## cubic LiZrPtIn [F4̄3m]
PBEsol results
remark: without LO-TO splitting
highest Γ-point phonon frequency: 374 cm-1

## B1 GaN
r2SCAN results
remark: doubtful: two programs disagree under PBEsol
average κ_L at 300 K: 12.53 W/(m·K)
direction-averaged lattice contribution to the thermal conductivity at 300 K with every element isotopically pure: 12.59 W/(m·K)
measured: GaN (P63mc): thermal conductivity 2 W/(cm K) (approximate)

## A-type Gd₂O₃
r2SCAN results
cell volume per atom: 14.2 Å³/atom
measured: Gd2O3 (Ia-3): volume 15.70 Å³/atom (diffraction)

## monoclinic MgAsPN₄ [Cc]
PBEsol results
remark: doubtful
m_h* (harmonic average over directions): 1.668 m₀

## AlB2-type YB2 [P6/mmm]
PBEsol results
average DOS within approximately ±0.4 eV of the Fermi level: 0.352 states/eV per atom
direction-averaged Drude plasma frequency: 5.287 eV
intraband plasma energy for polarisation parallel to the basal plane: 5.503 eV
Drude plasma energy ħω_p along the c axis: 4.826 eV
product of resistivity and electron mean free path, averaged over directions: 11.16 10⁻¹⁶ Ω m²
in-plane ρ_0 × λ (⊥ c): 10.12 10⁻¹⁶ Ω m²

## tetragonal LaIrGe [I4₁md]
revTPSS results
remark: doubtful: it includes the strain energy of another functional's geometry
E_f: -0.81 eV atom⁻¹

## rhombohedral MgCd₃SSe₃ [R3m], +2% biaxial strain in the (0001) plane, other dimensions held
HSE06 results
wavenumber of the lowest-lying optical phonon at the Brillouin zone centre (negative if imaginary): 32.94 cm-1

## tetragonal GeP
LDA results
average DOS within approximately ±0.4 eV of the Fermi level: 0.215 states/eV per atom

## Ru2Al3 [P-3m1]
r2SCAN+D3(BJ) results
remark: doubtful
Drude plasma energy ħω_p along the c axis: 3.194 eV

## orthorhombic V₂FeNi₉ [Immm]
rVV10 results
total magnetic moment per atom: 0.29 Bohr magnetons per atom

## trigonal InAlPAs [P3m1], at 1 GPa
r2SCAN results
a: 4.066 Å
lattice parameter c: 6.685 Å
ρ: 4.298 g/cm3
average nearest-neighbor distance: 2.427 Å
shortest center-to-vertex distance in the Al coordination polyhedron: 2.358 Å
longest Al–neighbour distance in the first coordination sphere: 2.474 Å

## CdZnSe2 [R3m], +1% biaxial strain in the (0001) plane
PBEsol on HSE06 bands+SOC results
direction-averaged μ_e at 300 K: 696.0 cm²/Vs
electron mobility μ_n (avg. in strained plane, T = 300 K): 696.0 cm²/Vs
μ_e at 300 K (⊥ strained plane): 696.0 cm²/Vs
μ_h (300 K, directional average): 50.68 cm²/Vs
average hole drift mobility in the plane of strain at 300 K: 61.34 cm²/Vs
μ_h,⊥ (⊥ to strained plane, T = 300 K): 29.35 cm²/Vs

## Ti4Co3Cu [Pmmm]
EAM (force field) results
cell volume per atom: 14.3 Å³/atom

## GaAl2N3 [P3m1], -2% biaxial strain in the (0001) plane
MS-PBEl results
cell volume per atom: 10.5 Å³/atom

## orthorhombic CuPtAl₂ [Cmmm]
MACE-MPA-0 (machine-learned potential) results
bulk modulus B_0: 173 GPa

## rhombohedral TiRu₂Al [R3̄m], on the lattice of MnRu2Al
MS2 results
average DOS within approximately ±0.4 eV of the Fermi level: 0.765 states/eV per atom

## monoclinic TaPtSe₃Te [Cm], -3.6% biaxial strain in the (100) plane
r2SCAN+D3(BJ) results
ΔE vs. the undeformed cell: 25.89 meV/atom
mean in-plane stress σ_∥ (positive = tensile): -5.074 GPa

## CuIn2PSe2 [I-4m2]
HSE06 results
conduction-band effective mass: 0.08 m₀

## Al7N2P5 [R3m]
OFR2 results
calculated E_gap: 0.34 eV

## rhombohedral SnGe₄SSe₄ [R3m], -1% uniaxial strain along [0001]
PBEsol results
remark: doubtful: it relaxed to a cell whose proportions differ from the given one's by over 8%
wavenumber of the lowest-lying optical phonon at the Brillouin zone centre (negative if imaginary): 46.40 cm-1

## monoclinic CaV₂O₆ [C2/m], -3% biaxial strain in the (001) plane
r2SCAN+D3(BJ)-ATM results
⟨ε_∞⟩: 3.842
directionally averaged long-wavelength refractive index: 1.960

## MgCd2HgS4 [Amm2]
HSE03 results
calculated E_gap: 1.68 eV

## trigonal PbPtS₃Te [P3m1]
r2SCAN+rVV10 results
cell volume per atom: 23.7 Å³/atom

## cubic N₂H₈AtCl [F4̄3m], at 3 GPa
DD-RSH-CAM results
calculated E_gap: 6.29 eV

## tetragonal CuAuIn₄ [P4/mmm]
LDA results
cell volume per atom: 21.0 Å³/atom

## rhombohedral SnCu [R3̄m]
r2SCAN results
average DOS within approximately ±0.2 eV of the Fermi level: 0.340 states/eV per atom
energy relative to the P63/mmc phase: 196.9 meV/atom

## trigonal TlScCdF₆ [P312]
HSE06+BSE results
binding energy E_bind of the lowest momentum-direct exciton: 1.344 eV
index of refraction n at a wavelength of 589 nm accounting for electron-hole attraction: 1.715

## Rb2CdI3Cl [Immm]
r2SCAN+D3(BJ) results
conduction-band effective mass: 0.45 m₀

## tetragonal Ru₃Co₂Al₅ [P4/mmm]
PBEsol results
remark: doubtful: the k-mesh, or the interpolation on it, may be too coarse
average DOS within approximately ±0.2 eV of the Fermi level: 0.651 states/eV per atom

## tetragonal Hf₄GaGe [I422]
SevenNet-0 (machine-learned potential) results
frequency of the highest optical mode at Γ in the computed cell: 225.6 cm-1

## monoclinic ZrPtSSe₃ [Pm]
r2SCAN results
m_h* (harmonic average over directions): 0.520 m₀

## tetragonal LaTaO₄ [I4₁/a], +2.4% biaxial strain in the (001) plane
PBEsol results
cell volume per atom: 14.2 Å³/atom
measured: unstrained LaTaO4 (Cmc21): volume 13.61 Å³/atom (diffraction)